How well do first-principles methods describe B4PF9 (Pnma)?

Volume: calculated: DFT-r2SCAN 14.97 Å³/atom | expt.: 15.94 Å³/atom (diffraction)